Computed values

Compound & Symmetry & System & Functional & Remark & Result & observed \\
\hline
InB$_{3}$P$_{4}$ & P$\bar{4}$3m & lattice fixed to that of GaB$_{3}$P$_{4}$ & DFT-PBE & - & mean nearest-neighbour (NN) spacing 2.049 Å; In-site bond length averaged over the 4 nearest neighbours 2.311 Å & - \\
ordered W$_{0.5}$Mo$_{0.5}$N & P3m1 & under biaxial strain of -2.4% in the (0001) plane & PET-OMat-S (machine-learned potential) & - & strain energy per atom 29.24 meV/atom; direction-averaged in-plane stress σ$_{ip}$ (positive for tension) -19.70 GPa & - \\
MgZn$_{5}$Se$_{6}$ & P3m1 & under biaxial strain of -0.8% in the (10$\bar{1}$0) plane & DFT (LDA) & - & atomic volume 22.1 Å^3/atom & - \\
NaInGeS4 & P63 & at 2 GPa & DFT (LDA) & - & calculated minimum direct energy gap 1.172 eV & - \\
Co2OF2 & C2/m & - & rev-vdW-DF2 & - & largest on-site spin moment 2.591 μB & - \\
Cd2Zn3Te5 & R3m & - & Stillinger-Weber (force field) & without LO-TO splitting & top zone-centre optical mode 270 cm⁻¹ & - \\
fluorite TiO$_{2}$ & - & - & DFT-PBEsol & - & energy relative to the rutile phase 230.4 meV/atom & - \\
ordered Mg$_{0.25}$Cd$_{0.75}$S & Amm2 & uniaxially strained by -4.5% along [001], zero transverse strain & DFT (LDA) & - & calculated minimum direct energy gap 1.645 eV & - \\
Ga5PAs4 & R3m & - & DFT-PBE & - & m$_{e}$* 0.04 mₑ & - \\
AlB$_{5}$N$_{4}$P$_{2}$ & Cm & - & PBE+D3(BJ) & doubtful & m$_{e}$* 1.07 mₑ & - \\
ordered Ge$_{0.75}$Si$_{0.25}$ & P$\bar{4}$m2 & - & DFT-PBE & - & atomic volume 23.0 Å^3/atom & - \\
beta-NaFeO2-type MgSiN$_{2}$ & - & uniaxially strained by +2% along [100] & HSE06@PBE & - & calculated E$_{g}$ 5.39 eV & unstrained MgSiN2 (wurtzite-type superstructure, orthorhombic, Pna21): band gap = 5.6 eV (powder, X-ray absorption and emission spectroscopy) \\
TiRuO$_{3}$ & R3c & uniaxially strained by +2% along [0001] & DFT-r2SCAN & - & strain energy per atom 1.662 meV/atom; uniaxial stress (tension positive) 2.763 GPa & - \\
ordered W$_{0.5}$Mo$_{0.5}$Te$_{2}$ & - & sheet & HSE06@PBE & - & electron affinity 3.27 eV & - \\
ordered GeS$_{1.5}$Se$_{0.5}$ & - & sheet & DFT-r2SCAN & doubtful & electron affinity 5.62 eV & - \\
GeTiO$_{3}$ & Pm$\bar{3}$m & - & DFT-r2SCAN & - & G$_{H}$ 91.43 GPa; Young's modulus E in the Hill approximation 237.8 GPa; C11 340.5 GPa; C12 127.4 GPa; C44 82.53 GPa & - \\